DFT results

[SCAN] LiK (Pm-3m): N(E) within ~0.4 eV of EF = 0.595 states/eV per atom, mixing enthalpy (reference states: K and Li, both in space group Im-3m) = 156.9 meV per atom
[DFT-PBEsol] titanium nitride: N(E) within ~0.4 eV of EF = 0.401 states/eV per atom, directionally averaged bare plasma frequency = 7.923 eV, direction-averaged resistivity scaling figure of merit (ρ0λ) = 5.941 10⁻¹⁶ Ω m²; vs observed: plasma energy = 7 eV
[r2SCAN+rVV10] Sn3In (I4/mmm) (remark: doubtful: the k-mesh, or the interpolation on it, may be too coarse): N(E) within ~0.4 eV of EF = 0.450 states/eV per atom
[DFT-PBEsol] Au2RhSc3 (P-3m1): N(E) within ~0.4 eV of EF = 0.686 states/eV per atom, Voigt–Reuss–Hill shear modulus = 36.74 GPa, aggregate Young's modulus Y (VRH) = 100.5 GPa, Γ-point frequency of the computational cell's topmost phonon branch = 228.6 cm^-1, E_mix (ref. ScRh and ScAu, both Pm-3m) = 37.7 meV per atom, Hill-averaged Poisson ratio = 0.367
[DFT-PBEsol] HgCd2Ca3 (P-3m1): N(E) within ~0.4 eV of EF = 0.635 states/eV per atom, E_mix (ref. CaHg and CaCd, both Pm-3m) = -0.023 meV per atom, Voigt–Reuss–Hill shear modulus = 22.69 GPa, aggregate Young's modulus Y (VRH) = 56.78 GPa, Γ-point frequency of the computational cell's topmost phonon branch = 176.0 cm^-1, Hill-averaged Poisson ratio = 0.252
[DFT-PBEsol] gold: N(E) within ~0.4 eV of EF = 0.303 states/eV per atom, Voigt–Reuss–Hill shear modulus = 25.04 GPa, aggregate Young's modulus Y (VRH) = 71.72 GPa, c11 = 195.4 GPa, c12 = 167.1 GPa, c44 = 36.69 GPa; vs observed: shear modulus = 27 GPa (fcc), Young's modulus = 79 GPa, C11 = 186 GPa (single crystal, 298 K, adiabatic), C12 = 157 GPa (single crystal, 298 K, adiabatic), C44 = 42.4 GPa (single crystal, 300 K)
[DFT (LDA)] V3Zr (Fm-3m): N(E) within ~0.4 eV of EF = 1.720 states/eV per atom
[DFT-PBE] Zr3HfN4 (Pm-3m): N(E) within ~0.4 eV of EF = 0.317 states/eV per atom